Simulation summary

Q: What does DFT-PBE give for a neutral Si-on-Mn antisite defect in tetragonal Mn2LaSi2 (I4/mmm) (25 atoms/cell)?
A: The electronic density of states near the Fermi level (within about 0.4 eV) is 0.691 states/eV per atom, the spin polarization ratio near the Fermi energy is -17.40 %, the net magnetic moment of the simulation cell (spin only) is 16.77 μ_B and the maximum local spin moment is 2.110 μ_B.

Task: estimate the TPSS result for tetragonal RuHfSr2O6 (I4/m).
Answer: electronic density of states near the Fermi level (within about 0.4 eV) 0.257 states/eV per atom, spin polarization ratio near the Fermi energy -83.06 % and maximum local spin moment 1.389 μ_B

Q: What does DFT-PBEsol give for orthorhombic PtNiCoFe (Imm2)?
A: The electronic density of states near the Fermi level (within about 0.4 eV) is 1.100 states/eV per atom, the spin polarization ratio near the Fermi energy is -40.44 %, the maximum local spin moment is 2.657 μ_B and the mixing enthalpy with respect to P4mm FeCoNi2 and P4mm FeCoPt2 is -30.60 meV atom⁻¹.

Task: estimate the DFT-PBEsol result for W substituting for Ta in ScTaC2 (R-3m) (1 in 7).
Answer: electronic density of states near the Fermi level (within about 0.4 eV) 0.174 states/eV per atom

Task: estimate the DFT-PBEsol result for a neutral vacancy on the Nb sublattice in tetragonal NbZrHfN3 (I4mm) (30 atoms/cell) (remark: doubtful).
Answer: electronic density of states near the Fermi level (within about 0.4 eV) 0.263 states/eV per atom

Task: estimate the DFT-PBEsol result for a neutral H interstitial in RhAl3 (Pm-3m) (32-atom cell).
Answer: electronic density of states near the Fermi level (within about 0.4 eV) 0.328 states/eV per atom

Task: estimate the WC result for rhombohedral NbSiC2 (R3m).
Answer: electronic density of states near the Fermi level (within about 0.4 eV) 0.389 states/eV per atom

Task: estimate the DFT-PBEsol result for a neutral vacancy on the Cd sublattice in rhombohedral In2CdPdLi4 (R3m) (32 atoms/cell).
Answer: electronic density of states near the Fermi level (within about 0.4 eV) 0.349 states/eV per atom

Task: estimate the DFT-PBEsol result for La5Bi3 (P63/mcm).
Answer: electronic density of states near the Fermi level (within about 0.4 eV) 0.933 states/eV per atom

Task: estimate the PW91 result for orthorhombic Y2MgGeSb (Pmc2_1).
Answer: electronic density of states near the Fermi level (within about 0.4 eV) 0.424 states/eV per atom

Q: What does DFT-PBE give for a neutral Ni self-interstitial in fcc nickel (27 atoms/cell)?
A: The electronic density of states near the Fermi level (within about 0.4 eV) is 1.514 states/eV per atom and the maximum local spin moment is 0.675 μ_B.

Q: What does DFT-r2SCAN give for hexagonal Sn3Mn6YSiGe2 (P-6m2)?
A: The electronic density of states near the Fermi level (within about 0.4 eV) is 0.527 states/eV per atom, the spin polarization ratio near the Fermi energy is -13.32 % and the maximum local spin moment is 2.618 μ_B.

Task: estimate the revPBE result for monoclinic NiCoMn2P2 (P2_1/m).
Answer: electronic density of states near the Fermi level (within about 0.4 eV) 0.536 states/eV per atom, spin polarization ratio near the Fermi energy -43.67 % and maximum local spin moment 2.488 μ_B

Q: What does DFT-r2SCAN give for C substituting for N (site 3 of 3) in monoclinic TiZrHfN3 (C2) (substituted fraction x = 1/15)?
A: The electronic density of states near the Fermi level (within about 0.4 eV) is 0.371 states/eV per atom.

Task: estimate the DFT-PBEsol result for a neutral Mo-on-Ta antisite defect in cubic MoV4Ta (F-43m) (24 atoms/cell).
Answer: electronic density of states near the Fermi level (within about 0.4 eV) 0.671 states/eV per atom

Task: estimate the DFT-PBEsol result for Ni substituting for Fe in filled skutterudite Fe4NaSb12 (doped with 25% nickel).
Answer: electronic density of states near the Fermi level (within about 0.4 eV) 0.617 states/eV per atom, spin polarization ratio near the Fermi energy -27.01 %, net magnetic moment of the simulation cell (spin only) 0.935 μ_B and maximum local spin moment 0.338 μ_B

Task: estimate the DFT-r2SCAN result for hexagonal Nb5TaN6 (P-62m).
Answer: electronic density of states near the Fermi level (within about 0.4 eV) 0.174 states/eV per atom

Q: What does rev-vdW-DF2 give for Sb substituting for Ge (site 2 of 3) in rhombohedral Ge7Si (R3) (substituted fraction x = 1/28)?
A: The electronic density of states near the Fermi level (within about 0.4 eV) is 0.245 states/eV per atom.

Q: What does DFT-PBEsol give for ScVAl2Sb2 (F222)?
A: The electronic density of states near the Fermi level (within about 0.4 eV) is 0.604 states/eV per atom.

Q: What does WC give for a neutral vacancy on the Si sublattice (next to 4 Hf and 4 Si) in C49 hafnium disilicide (Cmcm) (30 atoms/cell)?
A: The electronic density of states near the Fermi level (within about 0.4 eV) is 0.251 states/eV per atom.

Q: What does rSCAN give for orthorhombic Ga4Al4CaBa (Cmmm)?
A: The electronic density of states near the Fermi level (within about 0.4 eV) is 0.273 states/eV per atom.

Task: estimate the DFT-r2SCAN result for monoclinic TiHf2C3 (P2/m).
Answer: electronic density of states near the Fermi level (within about 0.4 eV) 0.134 states/eV per atom

Q: What does SCAN give for a neutral C vacancy (site 1 of 2) in Zr2CN (P-3m1) (36-atom cell)?
A: The electronic density of states near the Fermi level (within about 0.4 eV) is 0.261 states/eV per atom.

Q: What does DFT-PBEsol give for orthorhombic Ga3In2AlSb6 (C222)?
A: The electronic density of states near the Fermi level (within about 0.4 eV) is 0.396 states/eV per atom and the mixing enthalpy with respect to C222 InGaSb2 and C222 AlGaSb2 is -6.447 meV atom⁻¹.

Task: estimate the DFT-PBEsol result for O'3-sodium nickel dioxide (remark: doubtful).
Answer: electronic density of states near the Fermi level (within about 0.4 eV) 0.301 states/eV per atom

Q: What does DFT-r2SCAN give for tetragonal Hf2Ge (I4/mcm)?
A: The electronic density of states near the Fermi level (within about 0.4 eV) is 0.368 states/eV per atom.

Q: What does DFT-PBE give for As substituting for Ge (site 2 of 6) in PbSi5Ge6 (P3m1) (1 in 18) (remark: doubtful)?
A: The electronic density of states near the Fermi level (within about 0.4 eV) is 0.211 states/eV per atom.

Task: estimate the DFT-PBEsol result for a neutral Ti vacancy in epsilon-Ti2N (P42/mnm) (24-atom cell).
Answer: electronic density of states near the Fermi level (within about 0.4 eV) 0.610 states/eV per atom

Q: What does DFT-r2SCAN give for a neutral Mo vacancy (site 1 of 2) in MoN (P63/mmc) (32-atom cell) (remark: doubtful: the average over energy may be far from the value at the Fermi level itself, and can even change the other way)?
A: The electronic density of states near the Fermi level (within about 0.4 eV) is 0.351 states/eV per atom.

Q: What does DFT-PBE give for hexagonal NiVSi (P-62m) (remark: not the ground state)?
A: The electronic density of states near the Fermi level (within about 0.4 eV) is 0.947 states/eV per atom, the spin polarization ratio near the Fermi energy is 12.80 % and the maximum local spin moment is 0.574 μ_B.

Q: What does RPBE give for Mn2AlB2 MAB phase (Cmmm)?
A: The electronic density of states near the Fermi level (within about 0.4 eV) is 0.545 states/eV per atom, the spin polarization ratio near the Fermi energy is 19.78 % and the maximum local spin moment is 0.395 μ_B.
In experiments on Mn2AlB2 (Cmmm), the ordered moment is 0.71 μB (for Mn, 1.6 K, neutron powder diffraction).

Q: What does r²SCAN+D3(BJ) give for trigonal Si2CGe (P3m1)?
A: The electronic density of states near the Fermi level (within about 0.4 eV) is 0.159 states/eV per atom.